First-principles data

With LDA, we obtain for ordered VPtSe2.5Te1.5 (P3m1) (at the lattice parameters of Ta2Pt2Se5Te3) (remark: doubtful: the average over energy may be far from the value at the Fermi level itself, and can even change the other way) a density of electronic states g(E) within roughly 0.4 eV on either side of the Fermi level of 0.613 states/eV per atom.
Calculations on LaAg2BiO2Se2 (P4mm) with r²SCAN yield an average volume per atom of 19.6 Å³ per atom.
Calculations on LiOsCl6 (R-3) with HSE06 yield a calculated E_gap of 1.76 eV.
Calculations on Co6Pd2Sn3Sb (Pmm2) with PBEsol yield a density of electronic states g(E) within roughly 0.4 eV on either side of the Fermi level of 1.261 states/eV per atom, a spin polarisation of the electronic states near the Fermi level of -50.62 % and a largest on-site spin moment of 0.928 μB.
With rev-vdW-DF2, we obtain for carbon monoxide (CO) (Fm-3m) an average volume per atom of 7.8 Å³ per atom.
With SevenNet-0 (machine-learned potential), we obtain for Ru5Co (Cmmm) an average volume per atom of 13.6 Å³ per atom.
Calculations on 2H-germanium carbide with GAM yield an average volume per atom of 12.1 Å³ per atom.
Calculations on InSb2Al2P5 (C2221) with HSE06 yield a calculated E_gap of 0.00 eV.
Calculations on Ba4Co (Pm-3m) with HISS (remark: without LO-TO splitting) yield a top zone-centre optical mode of 100 cm^-1.
With EAM (force field), we obtain for Co4Ni3 (I4/mmm) a VRH shear modulus G of 71.95 GPa, a Hill-averaged Young's modulus of 190.4 GPa, a single-crystal elastic constant C11 of 303.9 GPa, a single-crystal elastic constant C12 of 81.15 GPa, a single-crystal elastic constant C13 of 153.8 GPa and a single-crystal elastic constant C33 of 227.5 GPa.
With PET-OMat-S (machine-learned potential), we obtain for AgNi2IO6 (R3) (ε_biax = +1% in the (0001) plane) (remark: not the ground state) a strain energy Es of 1.756 meV atom⁻¹ and a mean in-plane stress (negative in compression) of 2.341 GPa.
Calculations on Ge5Si2 (R3m) with Tersoff (force field) yield an average volume per atom of 21.8 Å³ per atom.
Calculations on Ni6ZnGe (P-6m2) with PBEsol yield an average volume per atom of 10.9 Å³ per atom.
With PBEsol, we obtain for cadmium silicon arsenide (CdSiAs2) (Pmn21) a ρ of 5.002 g/cm^3 and a mean nearest-neighbour (NN) spacing of 2.390 Å. Experimentally, CdSiAs2 (chalcopyrite, I-42d) has a density of 5.12 g/cm³ (298 K, X-ray).
With HSE06, we obtain for Co4IrNiAl6 (P4mm) (remark: doubtful: it includes the strain energy of another functional's geometry) a formation energy from the elements of -0.66 eV/atom.
Calculations on HfZrTaTe6 (R3) with HSE12s yield a calculated E_gap of 0.00 eV.
With PBEsol, we obtain for ScMnGe (P4/nmm) a Poisson's ratio νH in the Hill approximation of 0.265, a polycrystalline longitudinal sound velocity of 5.871 km s⁻¹, a vt (polycrystal) of 3.320 km s⁻¹ and an elastic-constant Debye temperature TD of 435.8 K.
With rSCAN, we obtain for TaCo (R-3m) a calculated E_gap of 0.00 eV.
With r²SCAN, we obtain for Ti3GeO (Pm-3m) (at the lattice parameters of Ti3PbO) a mean nearest-neighbour (NN) spacing of 2.303 Å and a ⟨dNN⟩ (Ge site, 12-fold coordination) of 3.008 Å.
With HSE12, we obtain for AgInTe2 (I-42d) a calculated E_gap of 1.25 eV. When it is measured, the band gap is 0.96 eV.
With r²SCAN, we obtain for MnFe3PtCo (Pmm2) a density of electronic states g(E) within roughly 0.2 eV on either side of the Fermi level of 0.660 states/eV per atom, a spin polarisation of the electronic states near the Fermi level of -56.70 % and a largest on-site spin moment of 3.558 μB.
With LAK, we obtain for In2BP2As (Cm) (remark: doubtful: it includes the strain energy of another functional's geometry) a formation energy from the elements of -0.14 eV/atom.
Calculations on MgHg3Se2Te2 (P3m1) with rSCAN (remark: doubtful: it includes the strain energy of another functional's geometry) yield a formation energy from the elements of -0.42 eV/atom.
Calculations on MoSn2S5Se (Cm) with TM yield a calculated E_gap of 0.00 eV.
With r²SCAN, we obtain for HfCrIr2 (P2/m) a calculated E_gap of 0.00 eV.
Calculations on Hf3Fe (Cmcm) ((001)-plane biaxial strain: +3%, cell clamped out of plane) with CHGNet 0.3.0 (machine-learned potential) (remark: doubtful: it relaxed to a cell whose proportions differ from the given one's by over 8%) yield a strain energy Es of 19.15 meV atom⁻¹ and a mean in-plane stress (negative in compression) of 5.013 GPa.
With HSE06+D3, we obtain for C2H8Cl2N4S2Zn (P-1) (remark: doubtful) an electron effective mass m* of 4.95 m_0.
Calculations on RhPt2AlGa (Cmmm) ((100)-plane biaxial strain: +2.4%, cell clamped out of plane) with r²SCAN yield a calculated E_gap of 0.00 eV.
Calculations on AgLi2AcBi2 (P-3m1) (at the lattice parameters of NaLi2AcBi2) with PBEsol yield a calculated E_gap of 0.00 eV.
With HSE06, we obtain for ordered PbS0.25Te0.75 (P4/mmm) a cell length a of 4.525 Å, a lattice parameter c of 12.78 Å, a ρ of 7.891 g/cm^3, a mean nearest-neighbour (NN) spacing of 3.116 Å, a shortest bond length from Te to its first coordination sphere of 3.172 Å and a largest Te–ligand distance in the first coordination shell of 3.386 Å.
With PBEsol, we obtain for Mn4Co8SnPb3 (Pm-3m) (-1.6% [001] uniaxial strain) a net magnetization of 1.27 μB per atom.
With r²SCAN, we obtain for CaCdGa3 (I-4m2) a bulk modulus of 59 GPa.